First-principles data

Ga2AlN2Sb in P63mc, at 1.5 GPa by r2SCAN+D3(BJ) => cell parameter a 3.131 angstrom, lattice constant c 22.26 angstrom, ρ 5.556 g/cc, mean nearest-neighbour (NN) spacing 2.041 angstrom, minimum first-shell coordination distance d_min of Ga 1.930 angstrom, maximum first-shell bond length around gallium 1.938 angstrom
Li₂AgPSe₄ in I-42m by r2SCAN => average volume per atom 23.2 Å³ per atom
LaCN2Cl in P21/m by PBEsol => cell parameter a 5.308 angstrom, lattice constant b 3.985 angstrom, lattice constant c 7.464 angstrom, ρ 4.589 g/cc, mean nearest-neighbour (NN) spacing 1.844 angstrom, angle between the a and c axes of the conventional cell 100.7 degrees [measured: a = 5.33, b = 4.03, c = 7.545 Å (single crystal, 293 K, single-crystal X-ray diffraction, on the paper's own axes)]
PtMn₃ in Pm-3n, parallel spin alignment by BLYP => mean density of states in a window of roughly ±0.2 eV centred on EF 1.426 states/eV per atom, degree of spin polarisation around EF -3.02 %, highest spin moment of any atom 0.596 μB [measured: PtMn3 (cubic, Pm-3m): ordered moment = 3 μB (for Mn, 77 K)]
Sr2AsI in R-3m by PBEsol => mh* (harmonic average over directions) 0.571 m_0, G_VRH 18.07 GPa, Hill-averaged Young's modulus 44.98 GPa, single-crystal elastic constant C11 59.12 GPa, single-crystal elastic constant C12 16.98 GPa
MnNiSrGe₂ in I-4m2, under biaxial strain of -1.5% in the (110) plane, other dimensions fixed by PBEsol => net magnetic moment μ 0.52 μB per atom
strontium digallide (SrGa₂) in P6/mmm, ε_[1-100] = +4.5%, uniaxial by MACE-MPA-0 (machine-learned potential) (remark: without LO-TO splitting) => ω_max(Γ) 177 1/cm
Ga₂SbPAs₂ in Imm2 by AK13 (remark: doubtful: the gap is so narrow that the bands may be inverted) => mh* (harmonic average over directions) 0.302 m_0
C16H10CdN4O2 in P-1 by rVV10 => E_f -0.16 eV per atom
In3AlN3Sb in P3m1 by r2SCAN+rVV10 => E_f -0.35 eV per atom
Cu₄Ca₃Sr in P3m1 by HSE06 (remark: doubtful: it includes the strain energy of another functional's geometry) => E_f -0.08 eV per atom
TiFe2Ga in Fm-3m, -0.75% biaxial strain in the (001) plane by r2SCAN (remark: doubtful) => average volume per atom 13.3 Å³ per atom [measured: unstrained TiFe2Ga (Fm-3m): volume = 12.54 Å³/atom (diffraction)]
Mo₃VB₄ in Cmc2₁, Cmc21 atomic arrangement with 40% mixed pairs by r2SCAN-L (remark: doubtful: it includes the strain energy of another functional's geometry) => E_f -0.54 eV per atom
BaSrTl2I6 in R3, +1.5% uniaxial strain along [0001] by PBEsol+D3 (remark: doubtful: it relaxed to a cell whose proportions differ from the given one's by over 8%) => average volume per atom 45.2 Å³ per atom
Sn₄NiPd₂ in C2/m by MACE-MPA-0 (machine-learned potential) (remark: without LO-TO splitting) => ω_max(Γ) 186 1/cm
SnGa₂Pd₃Sr₃ in Ima2 by SevenNet-l3i5 (machine-learned potential) => average volume per atom 23.6 Å³ per atom
Ti₅S₆Te₄ in P3m1 by r2SCAN+D3(BJ) => E_f -1.28 eV per atom
Hf₄C₃S in Cmmm by MACE-MPA-0 (machine-learned potential) => E_f -1.13 eV per atom
Y2PdMn3Ga4 in P-4m2 by PBEsol => average volume per atom 17.5 Å³ per atom
V₂TaC₂ in Cmc2₁ by r2SCAN => 589 nm reflectivity 56.80 %, optical constant n at 589 nm 3.246, k (589 nm) 3.468, optical constant n at 193 nm 2.201, k (193 nm) 2.414
Co5Cu in P2/m by TPSS => net magnetic moment μ 1.37 μB per atom
Sn₄LiNaCl₁₀ in I422 by r2SCAN => cell parameter a 7.892 angstrom, lattice constant c 13.52 angstrom, ρ 3.388 g/cc, mean nearest-neighbour (NN) spacing 2.668 angstrom, minimum first-shell coordination distance d_min of Li 3.048 angstrom, maximum first-shell bond length around lithium 3.048 angstrom
C₂₄H₁₆S₂ in P2₁ by B3LYP => calculated Eg 2.95 eV
hexaboron monoxide (B₆O) in R-3m by r2SCAN0 => calculated lowest direct band-gap energy E_dir 3.577 eV
AlAg₂ in Pmmn by HSE06 => mean density of states in a window of roughly ±0.2 eV centred on EF 0.285 states/eV per atom
cadmium aluminum oxide (CdAl₂O₄) in Imma, (001) biaxial strain, ε = +3% by r2SCAN+SOC => mh* (harmonic average over directions) 1.100 m_0, elastic strain energy 15.06 meV per atom, average in-plane stress (tensile positive) 7.244 GPa
2H-WSSe in P6₃mc by LDA+SOC => mean density of states in a window of roughly ±0.2 eV centred on EF 0.399 states/eV per atom
Hg2Zn2S3Se in R3m by HSE06 => ρ 6.183 g/cc, mean nearest-neighbour (NN) spacing 2.453 angstrom, cell parameter a 4.055 angstrom, lattice constant c 40.01 angstrom, average Hg-site bond length (4 nearest neighbors) 2.540 angstrom
In2Si2O7 in C2/m, at 10 GPa by evGW0@r2SCAN => calculated Eg 6.00 eV
Al₆NiRuTi₄ in Imm2 by OFR2 => mean density of states in a window of roughly ±0.4 eV centred on EF 0.674 states/eV per atom
InCu₄Co in F-43m, (001) biaxial strain, ε = +0.8% by r2SCAN (remark: doubtful: the cells may be in different spin or electronic states, so their differences needn't come from the stated change) => degree of spin polarisation around EF -53.74 %, highest spin moment of any atom 1.929 μB, elastic strain energy -15.74 meV per atom, average in-plane stress (tensile positive) 0.395 GPa
NbCo2Ag in P4/mmm, P4/mmm order with 67% unlike pairs by AM05 => mean density of states in a window of roughly ±0.4 eV centred on EF 0.492 states/eV per atom